Zr2Si4C3Ge3 (P3m1) by DFT-PBEsol → formation energy 0.08 eV/atom
AlBiO3 (aluminum bismuth oxide) (R-3) by PBE+D3(BJ) → density 6.769 g/cm³, ⟨dNN⟩ 1.948 Å, length of lattice vector a 5.035 Å, unit cell dimension c 19.04 Å, avg. NN distance at the Al site (6 neighbors) 1.912 Å; vs experimental value: AlBiO3 (perovskite, R3c): density 8.201 g/cm³ (from unit-cell volume)
MgZnO2 (P3m1) by DFT-r2SCAN (remark: doubtful: it includes the strain energy of another functional's geometry) → formation energy -2.29 eV/atom
spinel Sn3N4 (Fd-3m), at 3 GPa by DFT-r2SCAN → V/N 13.0 Å³/atom
WTeMo2O12 (P4), -2.25% biaxial strain in the (100) plane by PET-OMat-S (machine-learned potential) → V/N 13.2 Å³/atom
MoRu2Ge2Si4 (Cm) by PET-OMAD-S (machine-learned potential) → lowest optical-branch frequency at the BZ center (negative for an imaginary mode) 123.9 cm⁻¹
Sn4ZnSe5 (tin zinc selenide) (I4/mmm) by PET-OMAD-S (machine-learned potential) → elastic stiffness constant C44 6.55 GPa, νH 0.320
Mg3Ag2Te4 (magnesium silver telluride) (P-43m) by PET-OMat-S (machine-learned potential) (remark: without LO-TO splitting) → highest Γ-point phonon frequency 244 cm⁻¹
WSiC2 (P3m1), P3m1 order with 25% unlike pairs by SevenNet-l3i5 (machine-learned potential) → total energy with respect to the P63mc-ordered phase -54.18 meV atom⁻¹
ordered PtSi0.25Ge0.75 (Pm) by DFT-r2SCAN → electronic DOS in a window of about ±0.2 eV centered on the Fermi energy 0.223 states/eV per atom
MoWS4, sheet by DFT-PBE → calculated direct band gap 1.703 eV
VBrCl (Cm), at 1 GPa by PBE0 → total magnetic moment per atom 0.00 μB/atom
SnGe7 (Pmm2) by SevenNet-l3i5 (machine-learned potential) → lowest optical-branch frequency at the BZ center (negative for an imaginary mode) 56.40 cm⁻¹
ordered Ge0.25Si0.75O2 (Cmmm) by PET-OMat-S (machine-learned potential) (remark: without LO-TO splitting) → highest Γ-point phonon frequency 873 cm⁻¹
Li3SeS2 (P4/mmm), at 5 GPa by DFT-PBEsol → electronic DOS in a window of about ±0.2 eV centered on the Fermi energy 0.267 states/eV per atom
SrNi2As2 (strontium nickel arsenide) (I4/mmm) by PET-OMAD-S (machine-learned potential) → V/N 17.2 Å³/atom
Nb2RuCu (P4/mmm) by vdW-DF2 → V/N 16.8 Å³/atom
BaCeNCl3 (Ima2) by PET-OMat-S (machine-learned potential) → formation energy -2.16 eV/atom
alpha-pentatantalum trisilicide (I4/mcm) by rev-vdW-DF2 → electronic DOS in a window of about ±0.4 eV centered on the Fermi energy 0.374 states/eV per atom
ordered In0.4Ga0.6P (C2) by vdW-DF → harmonic mean of the directional hole effective masses 0.124 mₑ
BaBPF10 (P-62m) by DFT-PBE → length of lattice vector a 10.60 Å, unit cell dimension c 6.235 Å, density 3.028 g/cm³, ⟨dNN⟩ 1.632 Å, d_min(Ba–first shell) 2.647 Å, first-shell Ba bond distance (max.) 2.989 Å; vs experimental value: a = 10.225, c = 6.154 Å (single crystal, 200 K, single-crystal X-ray diffraction)
FeCoNi (P3m1) by MEAM (force field) (remark: without LO-TO splitting) → highest Γ-point phonon frequency 279 cm⁻¹
Pb6S5Se (C2/m), -3% biaxial strain in the (100) plane by DFT-PBEsol → length of lattice vector a 13.52 Å, b-axis lattice constant 5.758 Å, unit cell dimension c 8.147 Å, density 8.139 g/cm³, ⟨dNN⟩ 2.880 Å, d_min(S–first shell) 2.879 Å
C14 Laves phase Fe2Nb (P6_3/mmc) by SevenNet-0 (machine-learned potential) → V/N 13.0 Å³/atom